Relaxed structures from a DFT study of H on Se's site in ZnSe (F-43m); H relaxed off the site

They can include metastable forms, forms that only their symmetry keeps from distorting, and reference structures, such as a clean host or a free molecule. Many lattices were held, and may come from another functional.

A supercell with the defect (1 H, 107 Se and 108 Zn atoms, charge +1), relaxed in r2SCAN:
216
Lattice="0 17.0006 0 -17.0006 0 0 0 0 17.0006" pbc="T T T"
Zn -8.497 2.841 0.001
Zn -2.862 2.854 0.019
Zn -11.35 5.658 0.003
Zn -5.671 5.671 -0.001
Zn -14.171 8.5 0.002
Zn -8.505 8.493 0.001
Zn -2.852 8.507 -0.002
Zn -11.331 11.325 -0.001
Zn -14.184 14.107 0.015
Zn -8.508 14.181 -0.002
Zn -14.407 2.886 0.238
Se -9.911 1.418 1.421
Se -4.257 1.418 1.413
H -15.586 2.269 1.415
Se -12.773 4.253 1.447
Se -7.084 4.253 1.417
Se -1.396 4.255 1.386
Se -15.585 7.085 1.416
Se -9.925 7.075 1.417
Se -4.243 7.073 1.416
Se -12.745 9.912 1.416
Se -7.084 9.906 1.418
Se -1.424 9.912 1.417
Se -15.585 12.707 1.417
Se -9.902 12.737 1.412
Se -4.265 12.737 1.424
Se -1.439 15.549 1.441
Se -12.731 15.551 1.392
Se -7.084 15.586 1.417
Zn -16.763 2.886 2.594
Zn -8.493 -0.001 2.84
Zn -2.822 0.053 2.845
Zn -5.673 2.839 2.833
Zn -11.306 2.854 2.816
Zn -8.498 5.673 2.835
Zn -2.819 5.659 2.832
Zn -11.318 8.508 2.836
Zn -5.662 8.491 2.833
Zn 0.002 8.5 2.83
Zn -14.152 11.306 2.849
Zn -8.482 11.329 2.842
Zn -2.837 11.324 2.838
Zn -16.988 14.107 2.819
Zn -11.295 14.127 2.844
Zn -5.66 14.18 2.836
Zn -14.142 5.713 2.859
Zn -13.83 16.667 3.172
Se -1.261 1.473 4.092
Se -4.233 4.24 4.237
Se -15.554 4.253 4.228
Se -1.411 7.081 4.245
Se -4.227 15.606 4.238
Se -12.723 1.447 4.277
Se -7.08 1.417 4.251
Se -9.915 4.254 4.256
Se -12.732 7.111 4.268
Se -7.076 7.077 4.253
Se -15.585 9.912 4.256
Se -9.905 9.92 4.256
Se -4.25 9.912 4.253
Se -12.745 12.743 4.256
Se -1.419 12.748 4.253
Se -7.073 12.76 4.252
Se -15.608 15.549 4.271
Se -9.915 15.583 4.253
Zn -2.75 2.822 5.581
Zn -5.653 0.008 5.668
Zn -0.011 0.056 5.652
Zn -8.492 2.836 5.667
Zn -14.185 2.854 5.695
Zn -16.998 5.659 5.651
Zn -11.327 5.675 5.675
Zn -5.654 5.658 5.665
Zn -14.165 8.508 5.683
Zn -8.491 8.496 5.674
Zn -2.831 8.495 5.668
Zn -11.321 11.327 5.68
Zn -5.662 11.335 5.67
Zn -0.001 11.325 5.671
Zn -14.157 14.126 5.707
Zn -8.491 14.167 5.676
Zn -2.833 14.178 5.666
Zn -11.295 16.997 5.706
Se -4.201 1.434 7.035
Se -15.579 1.418 7.089
Se -9.904 1.427 7.097
Se -7.076 4.247 7.081
Se -1.404 4.24 7.064
Se -12.745 4.254 7.086
Se -15.583 7.075 7.075
Se -9.909 7.082 7.092
Se -4.246 7.079 7.081
Se -12.744 9.92 7.097
Se -7.078 9.92 7.086
Se -1.417 9.914 7.084
Se -15.589 12.737 7.099
Se -9.912 12.755 7.09
Se -4.245 12.759 7.079
Se -12.747 15.583 7.086
Se -7.076 15.595 7.081
Se -1.403 15.607 7.058
Zn -14.161 -0.001 8.508
Zn -8.491 0.001 8.511
Zn -2.831 0.008 8.485
Zn -11.335 2.836 8.51
Zn -5.645 2.825 8.477
Zn 0 2.84 8.504
Zn -14.166 5.673 8.503
Zn -8.495 5.657 8.506
Zn -2.829 5.656 8.487
Zn -11.328 8.496 8.511
Zn -5.665 8.496 8.5
Zn 0.001 8.493 8.496
Zn -14.158 11.329 8.52
Zn -8.496 11.332 8.505
Zn -2.835 11.335 8.497
Zn -11.326 14.168 8.511
Zn -5.666 14.171 8.499
Zn -0.002 14.18 8.492
Se -12.75 1.417 9.921
Se -7.083 1.43 9.917
Se -1.416 1.418 9.913
Se -9.919 4.247 9.926
Se -4.248 4.247 9.908
Se -15.584 4.253 9.916
Se -12.748 7.077 9.925
Se -7.084 7.082 9.917
Se -1.418 7.078 9.909
Se -15.583 9.906 9.917
Se -9.915 9.92 9.923
Se -4.252 9.92 9.912
Se -12.748 12.761 9.929
Se -7.084 12.758 9.917
Se -1.417 12.761 9.907
Se -15.583 15.586 9.917
Se -9.92 15.595 9.926
Se -4.248 15.596 9.907
Zn -11.333 0.009 11.349
Zn -5.677 0.001 11.324
Zn -0.005 -0.001 11.325
Zn -14.168 2.839 11.328
Zn -2.834 2.836 11.325
Zn -11.336 5.658 11.348
Zn -5.673 5.658 11.328
Zn -0.002 5.671 11.33
Zn -14.168 8.491 11.339
Zn -8.501 8.496 11.336
Zn -2.839 8.496 11.324
Zn -11.331 11.335 11.34
Zn -5.672 11.333 11.33
Zn -0.006 11.329 11.316
Zn -14.165 14.181 11.341
Zn -8.502 14.171 11.335
Zn -2.843 14.168 11.323
Zn -8.523 2.824 11.357
Se -15.588 1.418 12.744
Se -4.262 1.425 12.739
Se -1.423 4.254 12.748
Se -4.259 7.083 12.742
Se -7.088 9.92 12.75
Se -1.422 9.921 12.737
Se -15.576 12.737 12.736
Se -4.256 12.756 12.745
Se -1.419 15.583 12.748
Se -9.965 1.434 12.801
Se -12.763 4.24 12.768
Se -7.092 4.247 12.753
Se -15.584 7.073 12.758
Se -9.92 7.079 12.755
Se -12.748 9.912 12.751
Se -9.922 12.76 12.757
Se -12.763 15.607 12.774
Se -7.093 15.596 12.753
Zn -16.983 2.854 14.139
Zn -0.002 8.507 14.148
Zn -0.011 14.125 14.127
Zn -2.867 16.998 14.133
Zn -8.515 0.008 14.171
Zn -14.157 0.054 14.179
Zn -5.675 2.836 14.168
Zn -14.169 5.66 14.182
Zn -8.513 5.656 14.173
Zn -2.842 5.676 14.159
Zn -11.334 8.495 14.17
Zn -5.677 8.496 14.163
Zn -14.163 11.325 14.165
Zn -8.504 11.335 14.167
Zn -2.847 11.326 14.154
Zn -11.336 14.179 14.17
Zn -5.678 14.168 14.159
Zn -11.42 2.822 14.251
Se -7.087 1.418 15.585
Se -1.44 1.447 15.56
Se -9.936 4.24 15.597
Se -15.614 4.255 15.604
Se -4.253 4.254 15.578
Se -12.756 7.081 15.59
Se -7.091 7.078 15.582
Se -1.436 7.113 15.564
Se -15.584 9.912 15.576
Se -9.917 9.914 15.584
Se -4.264 9.921 15.579
Se -12.749 12.749 15.583
Se -1.423 12.743 15.577
Se -7.094 12.761 15.584
Se -15.56 15.55 15.562
Se -9.942 15.607 15.598
Se -4.252 15.583 15.581
Se -12.908 1.472 15.739
Zn -0.336 16.665 16.665
Zn -5.676 -0.001 16.996
Zn -11.349 0.056 16.99
Zn -0.028 5.713 16.972
Zn -5.685 11.329 16.995
Zn -0.016 11.306 16.985
Zn -2.874 14.125 16.99

A supercell with the defect (1 H, 31 Se and 32 Zn atoms, charge +1), relaxed in HSE06 with r2SCAN's correction to the forces for the k-mesh:
64
Lattice="0 11.401 0 -11.401 0 0 0 0 11.401" pbc="T T T"
Zn -2.873 2.865 0.021
Zn -8.57 8.496 0.021
Zn -8.787 2.905 0.236
Se -4.275 1.426 1.424
H -9.977 2.286 1.425
Se -1.406 4.279 1.396
Se -9.975 7.09 1.425
Se -4.275 7.087 1.424
Se -7.098 9.942 1.4
Se -1.45 9.944 1.448
Se -7.143 4.277 1.454
Zn -11.176 2.906 2.626
Zn -5.679 2.864 2.835
Zn -11.384 8.498 2.833
Zn -2.83 0.051 2.868
Zn -8.511 5.727 2.893
Zn -2.831 5.678 2.859
Zn -5.644 8.528 2.862
Zn -8.215 11.06 3.188
Se -1.286 1.489 4.137
Se -7.1 1.451 4.3
Se -9.945 4.277 4.258
Se -4.264 4.268 4.276
Se -1.423 7.127 4.273
Se -7.097 7.156 4.303
Se -9.999 9.943 4.301
Se -4.251 10.005 4.272
Zn -2.79 2.834 5.641
Zn -5.664 0.003 5.741
Zn -0.017 0.052 5.681
Zn -8.569 2.863 5.726
Zn -5.688 5.691 5.715
Zn -0.009 5.678 5.68
Zn -2.85 8.554 5.702
Zn -8.543 8.529 5.76
Se -9.975 1.426 7.126
Se -4.276 1.47 7.127
Se -7.124 4.268 7.136
Se -1.424 4.268 7.114
Se -9.975 7.088 7.125
Se -4.275 7.137 7.125
Se -7.128 10.005 7.15
Se -1.421 10.005 7.102
Zn -2.891 0.003 8.516
Zn -11.385 2.865 8.531
Zn -2.866 5.689 8.538
Zn -0.011 8.529 8.496
Zn -8.535 0.052 8.576
Zn -5.765 2.836 8.616
Zn -8.546 5.677 8.573
Zn -5.703 8.553 8.554
Se -1.454 7.156 9.946
Se -9.951 9.942 9.949
Se -1.45 1.452 9.95
Se -10.004 4.278 9.994
Se -4.285 4.268 9.976
Se -7.127 7.125 9.976
Se -4.299 10.004 9.979
Se -7.266 1.493 10.117
Zn -0.338 11.062 11.065
Zn -5.725 0.052 11.385
Zn -5.724 5.677 11.396
Zn -0.043 5.73 11.36
Zn -2.908 8.528 11.394

A supercell with the defect (1 H, 31 Se and 32 Zn atoms, charge +1), relaxed in PBEsol with r2SCAN's correction to the forces for the k-mesh:
64
Lattice="0 11.2805 0 -11.2805 0 0 0 0 11.2805" pbc="T T T"
Zn -2.843 2.835 0.023
Zn -8.48 8.404 0.022
Zn -8.701 2.86 0.242
Se -4.229 1.408 1.409
H -9.871 2.242 1.41
Se -7.069 4.229 1.436
Se -1.388 4.232 1.383
Se -9.869 7.01 1.411
Se -4.231 7.011 1.409
Se -7.021 9.839 1.377
Se -1.439 9.836 1.442
Zn -11.045 2.863 2.587
Zn -2.8 0.052 2.843
Zn -5.617 2.833 2.803
Zn -2.802 5.616 2.828
Zn -11.264 8.404 2.804
Zn -5.589 8.444 2.829
Zn -8.418 5.665 2.865
Zn -8.133 10.946 3.153
Se -1.268 1.484 4.087
Se -9.842 4.23 4.211
Se -4.219 4.224 4.232
Se -1.411 7.051 4.229
Se -4.206 9.9 4.228
Se -7.024 1.445 4.255
Se -7.021 7.083 4.258
Se -9.903 9.836 4.259
Zn -0.025 0.053 5.618
Zn -2.759 2.803 5.582
Zn -0.01 5.616 5.619
Zn -2.822 8.464 5.644
Zn -5.609 0.006 5.676
Zn -8.479 2.834 5.668
Zn -5.63 5.632 5.654
Zn -8.454 8.444 5.697
Se -9.87 1.408 7.049
Se -1.409 4.224 7.041
Se -9.87 7.012 7.049
Se -1.407 9.901 7.027
Se -4.229 1.457 7.05
Se -7.047 4.225 7.06
Se -4.229 7.06 7.051
Se -7.051 9.901 7.073
Zn -2.856 0.005 8.431
Zn -11.26 2.834 8.441
Zn -0.009 8.444 8.409
Zn -8.442 0.053 8.484
Zn -5.704 2.803 8.526
Zn -8.457 5.616 8.483
Zn -2.834 5.629 8.45
Zn -5.643 8.463 8.463
Se -1.434 1.446 9.844
Se -1.438 7.083 9.841
Se -9.837 9.838 9.842
Se -9.895 4.231 9.891
Se -4.239 4.224 9.87
Se -7.051 7.051 9.869
Se -4.254 9.9 9.872
Se -7.192 1.482 10.011
Zn -0.333 10.948 10.953
Zn -0.043 5.669 11.239
Zn -5.665 0.054 11.26
Zn -5.666 5.615 11.274
Zn -2.876 8.443 11.275
